First-principles data

DFT-r2SCAN run on V3NiP4 in Pm finished: field gradient Vzz (Ni) = -1.71 ×10²¹ V/m², field gradient's asymmetry (Ni) = 0.74, quadrupole coupling size (Ni) = 6.69 MHz, highest NQR line (Ni) = 3.64 MHz
DFT-r2SCAN run on VCrRh6 in P4/mmm finished: energy of formation = -0.3 eV/atom
r2SCAN+rVV10 run on Sc2SbTe in R-3m finished: shear modulus = 41.6 GPa, Young's modulus = 104 GPa, Poisson ratio = 0.25, density = 5.59 g/cm³, hydrostatic bulk modulus = 69.7 GPa, universal anisotropy index = 1.1
DFT-r2SCAN run on Rh3CaAs2 in C2/m finished: mean Bader basin volume (Ca) = 12.8 Å³, mean Bader basin volume (Rh) = 17.7 Å³, mean Bader basin volume (As) = 17.5 Å³
DFT-r2SCAN run on Fe2CuGa in P4/mmm finished: site moments (Fe) = 2.71 μB, site moments (Ga) = -0.10 μB
DFT-r2SCAN run on AlIn2Ag4 in Cm finished: interband ε2 (0.5 eV) = 121, interband ε2 (0.75 eV) = 72, interband ε2 (1 eV) = 50, interband ε2 (1.25 eV) = 33, interband ε2 (1.5 eV) = 26, interband ε2 (2 eV) = 19
DFT-r2SCAN run on magnesium metastannate (MgSnO3) in Pnma finished: energy above hull = 74 meV/atom, cohesive energy = 4.94 eV/atom, density = 5.78 g/cm³, formation energy with spin-orbit coupling = -2.240 eV/atom
DFT-r2SCAN run on Ga3CuTi2 in Fmmm finished: energy of formation = -0.4 eV/atom
r2SCAN+rVV10 run on SnAc2At2 in R-3m finished: energy of formation = -1.3 eV/atom
DFT-r2SCAN run on Mg4YSr3 in P4/mmm finished: states at the Fermi level = 0.83 per eV per atom
DFT-r2SCAN run on InCu4P10 in R3m finished: nearest neighbours (P–P) = 2.18 Å, nearest neighbours (Cu–P) = 2.23 Å, nearest neighbours (In–P) = 2.73 Å
DFT-r2SCAN run on InCu6Sc12 in Im-3 finished: interband ε2 (3 eV) = 6.8, interband ε2 (5 eV) = 7.1
r2SCAN+rVV10 run on Tm2GeI2 in R-3m finished: field gradient Vzz (Ge) = 0.27 ×10²¹ V/m², field gradient's asymmetry (Ge) = 0.00, quadrupole coupling size (Ge) = 1.27 MHz, highest NQR line (Ge) = 0.212 MHz, field gradient Vzz (I) = 0.86 ×10²¹ V/m², field gradient's asymmetry (I) = 0.00
r2SCAN + SOC run on Ga2SnCl8 in C2/m finished: valence spin splitting = 0.00 meV, valence spin splitting coefficient α = 0.00 eV Å, conduction spin splitting = 0.00 meV, conduction spin splitting coefficient α = 0.00 eV Å
DFT-r2SCAN run on InRu2La2 in Immm finished: nearest neighbours (Ru–Ru) = 2.47 Å, nearest neighbours (Ru–In) = 2.84 Å, nearest neighbours (La–Ru) = 3.11 Å
DFT-r2SCAN run on Zn4PtCa2Ge3 in P-4m2 finished: mean Bader charge (Ca) = 1.42 e, mean Bader charge (Pt) = -1.12 e, mean Bader charge (Zn) = 0.13 e, mean Bader charge (Ge) = -0.75 e
r2SCAN+rVV10 shifted to the HSE06 gap run on Na2MnGe2Se6 in I4/mcm finished: refractive index at 589 nm (across c) = 2.55, refractive index at 589 nm (along c) = 2.89
r2SCAN+rVV10 run on CsCm2Br6 in P-31m finished: sizes of spin moments (with spin-orbit coupling, Cm) = 6.14 μB
DFT-HSE06 run on ordered Mg0.2Zn0.8O in P3m1 finished: calculated least direct gap = 2.73 eV, calculated band gap with spin-orbit coupling = 2.71 eV; vs lab value: Mg0.2Zn0.8O (alloy, Fm-3m): smallest direct gap 4.73 eV (film, abstract says band gap); Mg0.2Zn0.8O (alloy, wurtzite, P63mc): optical gap 3.75 eV (film, 300 K, nominal composition, Mg fraction 0.1725 by EDX, Tauc plot of absorption)
r2SCAN+rVV10 run on Bi3SnSe6 in P21/m finished: nearest neighbours (Sn–Se) = 2.68 Å, nearest neighbours (Bi–Se) = 2.74 Å
DFT-r2SCAN run on Ga2In2Ag4Mg3 in P-3m1 finished: electrons per atom (filled shells, Ag 4d) = 9.8, band centre from the Fermi level (filled shells, Ag 4d) = -5.52 eV, electrons per atom (filled shells, In 5s) = 1.4, band centre from the Fermi level (filled shells, In 5s) = -5.32 eV, electrons per atom (filled shells, In 5p) = 2.3, band centre from the Fermi level (filled shells, In 5p) = -2.89 eV
DFT-r2SCAN run on BiAuO2 in P63/mmc finished: electron density of states mass = 0.46 m_e, effective density of conduction states at 300 K = 7.7e+18 per cm³, distance to the next conduction band = 0.78 eV, hole mass = 1.5 m_e, hole density of states mass = 2.6 m_e, effective density of valence states at 300 K = 1.1e+20 per cm³
DFT-r2SCAN run on Sn2IrLa8 in C2/m finished: field gradient Vzz (Sn) = -5.87 ×10²¹ V/m², field gradient's asymmetry (Sn) = 0.80
DFT-r2SCAN run on Ga8Ni3Ca3 in Immm finished: interband ε2 (0.5 eV) = 65, interband ε2 (0.75 eV) = 38, interband ε2 (1 eV) = 32, interband ε2 (1.25 eV) = 35, interband ε2 (1.5 eV) = 27, interband ε2 (2 eV) = 19